Simulation summary

compound & space group & system & experiment & theory & result \\
\hline
Br$_{6}$CaGe & Fm-3m & - & - & HSE12 & theoretical smallest direct gap 1.332 eV \\
Ca2ScO3F & P4/nmm & - & - & HSE06 & theoretical smallest direct gap 5.457 eV \\
ZnO (zinc(II) oxide) & R3m & -2% biaxial strain in the (10-10) plane & unstrained ZnO (wurtzite, P63mc): band gap 3.37 eV & PBEsol+D3 & theoretical smallest direct gap 0.827 eV \\
C$_{29}$H$_{23}$OP & Cc & at 2 GPa & - & DD-r²SCANH & theoretical smallest direct gap 5.665 eV \\
3R-molybdenum disulphide & R3m & +1.5% shear strain between [1-100] and [0001] & - & r²SCAN50 & theoretical smallest direct gap 4.527 eV \\
Mg$_{2}$N$_{3}$P & Cmce & - & - & DD-PBE0 & theoretical smallest direct gap 5.000 eV; median energy of the optical transitions 10.63 eV \\
BrCl$_{3}$Cs$_{3}$Cu$_{2}$I & I-4m2 & - & - & PBEsol & theoretical smallest direct gap 1.322 eV \\
Cl$_{6}$In$_{2}$Zr & P-31m & at 4.5 GPa & - & SCAN0 & theoretical smallest direct gap 2.904 eV \\
C$_{7}$H$_{4}$Br$_{2}$S & P2$_{1}$/m & - & - & HSE06+D3(BJ) & theoretical smallest direct gap 2.248 eV \\
C$_{12}$H$_{12}$S$_{4}$ & P2$_{1}$/c & at 0.5 GPa & - & r²SCANh & theoretical smallest direct gap 2.194 eV \\
Hg$_{2}$Mg$_{6}$S$_{7}$Se & P3m1 & - & - & HSE06 & theoretical smallest direct gap 2.156 eV; hole mass (harmonic mean over directions) 0.553 m_e \\
O$_{6}$Sc$_{2}$Sr$_{3}$ & I4/mmm & - & - & r²SCAN+rVV10 & theoretical smallest direct gap 2.923 eV \\
As$_{2}$O$_{7}$Sn & P6$_{3}$/m & - & - & HSE06 & theoretical smallest direct gap 4.615 eV \\
Be$_{3}$CdS$_{3}$Te & R3m & - & - & HSE06 & theoretical smallest direct gap 2.259 eV \\
AuPS$_{2}$ & Pm & - & - & B3PW91 & theoretical smallest direct gap 2.074 eV \\
C10F8 & P21/c & +0.8% uniaxial strain along [010] & - & HSE06+D3(BJ) & theoretical smallest direct gap 4.071 eV; energy relative to the unstrained cell 0.027 meV/atom; uniaxial stress, positive in tension 0.021 GPa \\
Ba$_{6}$K$_{3}$O$_{3}$P$_{2}$Sb & C2/m & - & - & HSE06 & theoretical smallest direct gap 1.130 eV; hole mass (harmonic mean over directions) 0.244 m_e \\
NbO$_{5}$Ta & Pm & - & - & TPSS & theoretical smallest direct gap 2.591 eV \\
Cd4OS3 & Pmn21 & +1.5% uniaxial strain along [100] & - & HSE06 & theoretical smallest direct gap 1.823 eV; energy relative to the unstrained cell 1.072 meV/atom; uniaxial stress, positive in tension 0.816 GPa \\
PbZn4S3Se2 & Imm2 & - & - & AM05 & theoretical smallest direct gap 1.515 eV \\
MgHgZn4Te6 & P3m1 & - & - & LDA & theoretical smallest direct gap 0.641 eV \\
Bi$_{2}$KPb$_{2}$Rb & P3m1 & - & - & M06-SX & theoretical smallest direct gap 0.536 eV \\
Bi$_{2}$CaO$_{6}$ & P-31m & - & - & MN15 & theoretical smallest direct gap 4.713 eV \\
AlAsHf$_{2}$Ni$_{2}$ & I-42d & +1% uniaxial strain along [001] & - & HSE06 & theoretical smallest direct gap 0.733 eV; energy relative to the unstrained cell 1.041 meV/atom; uniaxial stress, positive in tension 1.986 GPa \\
GeS$_{3}$Sn & - & nanosheet, +3% biaxial strain in its plane & - & PBEsol & theoretical smallest direct gap 1.674 eV \\
O$_{6}$Pd$_{2}$SeTe & Cm & - & - & PBE0 & theoretical smallest direct gap 3.436 eV \\
Ca$_{2}$Ta$_{2}$O$_{7}$ (calcium pyrotantalate) & Fd-3m & -0.5% uniaxial strain along [110] & - & DD-RSH-CAM & theoretical smallest direct gap 4.554 eV \\
TeO$_{2}$ (tellurium dioxide) & Ima2 & +1.5% shear strain between [001] and [100] & unstrained TeO2 (alpha-TeO2 (paratellurite), P41212): smallest direct gap 3.79 eV (powder, diffuse reflectance spectroscopy) & HSE06 & theoretical smallest direct gap 4.005 eV \\
LaLuO$_{8}$V$_{2}$ & I-4m2 & -2.4% biaxial strain in the (100) plane, other dimensions held & - & HSE06 & theoretical smallest direct gap 4.591 eV \\
B$_{2}$MgTe$_{4}$ & I4/m & - & - & HSE06 & theoretical smallest direct gap 0.821 eV; hole mass (harmonic mean over directions) 0.394 m_e \\
C$_{5}$H$_{5}$NTe$_{3}$ & P-1 & - & - & HISS & theoretical smallest direct gap 0.948 eV \\
Ga4Al3P4As3 & R3m & - & - & PBEsol & theoretical smallest direct gap 1.165 eV \\